Computed values

| compound | space group | case | measured | theory | remark | result |
|---|---|---|---|---|---|---|
| LiCoSc2 | Fm-3m | - | - | LDA | - | formation energy per atom -0.2 eV atom⁻¹ |
| ordered LiCl0.5Br0.5 | P3m1, no. 156 | biaxially strained by +1% in the (0001) plane | - | GGA-PBEsol | - | lattice strain perpendicular to the (0001) planes -1.126 % |
| Ge7Sn5 | R3, no. 146 | - | - | MS2 | - | density of states N(E) averaged over approximately EF ± 0.4 eV 0.066 states/eV per atom |
| ordered GaP0.5As0.5 | Cm, no. 8 | biaxially strained by -3% in the (100) plane | - | GGA-PBEsol | - | directional harmonic mean hole mass ⟨1/mh*⟩⁻¹ 0.173 mₑ; strain energy 21.28 meV per atom; mean in-plane stress σ∥ (positive = tensile) -5.327 GPa |
| silicon-II | - | biaxially strained by -1% in the (001) plane | - | GFN1-xTB (tight binding) | - | lowest zone-center optical phonon frequency (negative if imaginary) 139.1 cm^-1 |
| zinc aluminate spinel | Fd-3m, no. 227 | biaxially strained by -1.2% in the (001) plane | - | PBEsol+U | - | average electron effective mass 0.36 mₑ |
| h-boron nitride | P6_3/mmc, no. 194 | - | band gap = 5.95 eV (hexagonal, single crystal, direct, estimated from experiment) | non-SCC DFTB+LJ (tight binding) | - | calculated band gap Eg 3.4 eV |
| Bi8Te9 | R-3m, no. 166 | biaxially strained by +0.75% in the (0001) plane | unstrained Bi8Te9 (R-3m): volume = 34.02 Å³/atom (diffraction) | PBE+D3(BJ) | - | volume per atom 34 A^3/atom |
| dolomite-type C2CdMgO6 | R-3, no. 148 | biaxially strained by -1% in the (0001) plane | unstrained C2CdMgO6 (R-3): volume = 10.30 Å³/atom (diffraction) | GGA-PBE | - | volume per atom 11 A^3/atom |
| GeMg2O6Sn | Cc, no. 9 | biaxially strained by +1% in the (100) plane | - | r²SCAN | - | calculated band gap Eg 2.7 eV |
| AlGa2O6Sc | R3, no. 146 | -2.25% equibiaxial strain in (0001), other strain components zero | - | GGA-PBEsol | - | average nearest-neighbor distance 1.893 Å; shortest Ga–X distance (X in the first shell) 1.895 Å; d_max from Ga to its first coordination shell 2.056 Å |
| AlGa2N2P | P3m1, no. 156 | biaxially strained by -0.75% in the (0001) plane | - | PET-MAD-S 1.6 (machine-learned potential) | - | volume per atom 14 A^3/atom |
| ordered TiSe0.5S0.5 | Pmm2, no. 25 | biaxially strained by +1.2% in the (010) plane | - | GFN1-xTB (tight binding) | - | calculated band gap Eg 0.0 eV |
| AsCo2SbZr2 | R3m, no. 160 | - | - | GGA-PBE | - | D_calc 7.745 g/cc; average nearest-neighbor distance 2.531 Å; lattice constant a 4.219 Å; lattice constant c 20.73 Å; mean distance between the arsenic site and the 4 closest atoms 2.565 Å |
| Ba2O6SnZr | Fm-3m, no. 225 | - | BaZr0.5Sn0.5O3 (alloy, Pm-3m): band gap = 4.2 eV (UV-vis diffuse reflectance at room temperature) | GGA-PBEsol | - | calculated band gap Eg 4.0 eV |
| Ge6Rh4V3 | I4/mmm, no. 139 | - | - | GGA-PBE | - | lattice constant a 3.868 Å; lattice constant c 27.09 Å |
| Nb4AsP3 | C2 | +1% uniaxial strain along [010] | - | GGA-PBEsol | - | volume per atom 16 A^3/atom |
| Se | P3121 | -2.4% biaxial strain in the (0001) plane | unstrained Se (P3221): smallest direct gap = 1.95 eV (at an unstated temperature) | PBE+D3 | - | calculated min. direct gap 0.366 eV |
| Pb2SnTiO6 | P4mm | - | - | GGA-PBE | without LO-TO splitting | highest Γ-point phonon frequency 807 cm^-1 |
| ordered ZnCl1.5Br0.5 | P-6m2, no. 187 | - | - | GGA-PBE | - | average electron effective mass 0.22 mₑ |
| InGa7P8 | P3m1 | +2% biaxial strain in the (0001) plane | - | PET-OMat-S (machine-learned potential) | - | volume per atom 22 A^3/atom |
| AgAlF6Fe | P4_2nm, no. 102 | - | - | PBE+U | - | volume per atom 13 A^3/atom |
| cubic germanium selenide | - | at 1 gigapascals | GeSe (orthorhombic layered, Pnma) at ambient pressure: smallest direct gap = 1.21 eV (300 K, photoreflectance) | GGA-PBE | doubtful: the gap is so narrow that the bands may be crossed or inverted | calculated min. direct gap 0.107 eV |
| PtS4Zr | P2/m, no. 10 | uniaxially strained by +1% along [010] | - | PBE+D3(BJ) | doubtful: the result may have an error that comes from the set-up or the analysis | average electron effective mass 0.42 mₑ |
| As8Te9 | R-3m, no. 166 | - | - | revPBE+D3(BJ) | doubtful: it includes the strain energy of another functional's geometry | formation energy per atom 0.0 eV atom⁻¹ |
| O2SnZn | P4mm, no. 99 | - | - | PBE+D3(BJ) | without LO-TO splitting | highest Γ-point phonon frequency 518 cm^-1 |
| cobalt aluminate spinel | - | +3.6% equibiaxial strain in (001), other strain components zero | - | HSE | - | net spin moment 0.0 μB/atom |
| tetragonal BaTiO3 | P4mm | -1.5% biaxial strain in the (100) plane | unstrained BaTiO3 (P4mm): band gap = 3.05 eV (approximate value) | HSEsol | - | calculated band gap Eg 3.3 eV |
| Cd5Zn5S2Te8 | Cm | -1% biaxial strain in the (100) plane | - | MACE-MPA-0 (machine-learned potential) | - | strain energy 1.563 meV per atom; mean in-plane stress σ∥ (positive = tensile) -0.813 GPa |
| monoclinic hafnium oxide | P2_1/c, no. 14 | - | smallest direct gap = 5.61 eV (monoclinic, powder, 300 K, diffuse reflectance) | GGA-PBE | - | calculated min. direct gap 4.102 eV |
| germanium monosulfide | - | 2D sheet, uniaxially strained by -1.5% along a shortest lattice vector | - | GGA-PBE | - | strain energy 0.404 meV per atom; uniaxial stress (tension positive) -0.269 N/m |
| ZrO2 | P42/nmc | +1.2% biaxial strain in the (001) plane | unstrained ZrO2 (tetragonal, P42/nmc): highest zone-centre phonon = 648 cm⁻¹ (powder, Raman spectroscopy) | optB88-vdW | without LO-TO splitting | highest Γ-point phonon frequency 622 cm^-1 |